DFT results

## RbCuS [No. 194]
HSE03 results
calculated band gap: 1.31 eV

## AgSbSn [No. 26]
TM results
remark: doubtful: it includes the strain energy of another functional's geometry
formation energy: 0.02 eV per atom

## BaZn3Al [No. 107]
optPBE-vdW results
formation energy: -0.26 eV per atom

## Lu2N [No. 166], on the lattice of Sc2N
r2SCAN results
mean distance to the nearest neighbour: 2.264 Å
mean distance from the Lu site to its 3 nearest neighbours: 2.264 Å

## BaAg2S2 [No. 164]
PBEsol results
calculated band gap: 0.88 eV

## Au2Ga2Te3Se [C2], -3.6% biaxial strain in the (001) plane
PBEsol results
volume: 27.2 Å³ per atom

## ordered InGa0.5Al0.5O3 [No. 187], +2.4% biaxial strain in the (0001) plane, other dimensions held
HSE06 results
calculated smallest direct gap: 3.435 eV

## Ca2ZrMnO6 [Fm-3m], on the lattice of Sr2ZrMnO6
PET-OMat-S (machine-learned potential) results
lowest optical phonon at the zone centre (negative if imaginary): -189.2 cm⁻¹

## NbAuIn2 [No. 123], on the lattice of NbCuIn2
LDA results
density of states within about 0.2 eV of the Fermi level: 0.357 states/eV per atom
mean Fermi velocity: 4.688 10⁵ m/s

## CrCo3 [Pm-3m]
LDA results
volume: 9.8 Å³ per atom

## Mg2InN [No. 166]
HSE06 results
density of states within about 0.2 eV of the Fermi level: 0.169 states/eV per atom
mean Fermi velocity: 6.370 10⁵ m/s

## MoTaNb2C2 [P3m1]
r2SCAN+rVV10 results
density of states within about 0.2 eV of the Fermi level: 0.344 states/eV per atom

## Ni2Ga2Al [No. 164]
PBEsol results
formation energy: -0.52 eV per atom

## PdCuIn4 [No. 97]
r2SCAN results
lattice constant a: 6.646 Å
lattice constant c: 5.405 Å
density: 8.754 g/cm³
mean distance to the nearest neighbour: 2.791 Å

## ordered LiBa0.5Ca0.5P [No. 164]
RPA@r2SCAN results
formation energy: -1.13 eV per atom

## Sc3GeO [Pm-3m]
MACE-MPA-0 (machine-learned potential) results
longitudinal speed of sound in a polycrystal: 5.721 km/s
transverse speed of sound in a polycrystal: 3.058 km/s
elastic Debye temperature: 394.7 K

## Mg2AsN3 [No. 36]
r2SCAN results
lattice constant a: 9.929 Å
lattice constant b: 5.746 Å
lattice constant c: 5.036 Å
density: 3.827 g/cm³
mean distance to the nearest neighbour: 1.875 Å
mean distance from Mg to its 4 nearest neighbours: 2.092 Å

## orthorhombic vanadium pentoxide [No. 59]
PBEsol0 results
calculated smallest direct gap: 4.468 eV
expt.: smallest direct gap 2.3 eV (powder, diffuse reflectance)

## In2Ga5N6Sb [No. 160]
PBEsol results
density of states within about 0.4 eV of the Fermi level: 0.095 states/eV per atom

## Ni2CuSn [No. 123]
PBEsol+SOC results
calculated band gap: 0.00 eV

## TaGaP [No. 129]
HSE06 results
volume: 15.8 Å³ per atom

## LaZnPO [No. 166]
r2SCAN+D3(BJ) results
electron effective mass: 0.29 electron masses

## TiPdNiSn [No. 216]
HSE06 results
bulk modulus: 168 GPa

## HfSnGe2O8 [No. 10]
PET-OMat-S (machine-learned potential) results
volume: 11.2 Å³ per atom

## TiSi3C4 [P3m1], +1.6% uniaxial strain along [0001]
HSE06 results
calculated band gap: 1.54 eV

## α-NaFeO2-type SrHfN2 [No. 166]
PET-MAD-S 1.6 (machine-learned potential) results
lowest optical phonon at the zone centre (negative if imaginary): 102.7 cm⁻¹

## MnP-type PdSi [Pnma], -2% biaxial strain in the (001) plane
LDA results
density of states within about 0.2 eV of the Fermi level: 0.273 states/eV per atom
energy relative to the unstrained cell: 8.754 meV/atom
mean in-plane stress, positive in tension: -4.927 GPa

## ordered In0.4Al0.6N [No. 160], at 10 GPa
r2SCAN results
lowest optical phonon at the zone centre (negative if imaginary): 59.03 cm⁻¹
mean electronic relative permittivity: 5.238
long-wavelength refractive index (mean over directions): 2.289

## Al5Sb3Te3 [No. 25]
PBEsol results
bulk modulus: 37 GPa

## ZrTiPbN2 [No. 63]
PBEsol results
density of states within about 0.2 eV of the Fermi level: 0.309 states/eV per atom

## zinc telluride (ZnTe) [No. 216], +1.6% uniaxial strain along [111], other dimensions held
LDA results
energy relative to the unstrained cell: 1.978 meV/atom
uniaxial stress, positive in tension: 1.423 GPa

## TiMoGeC3 [No. 156], +1.6% biaxial strain in the (0001) plane
HISS results
volume: 12.5 Å³ per atom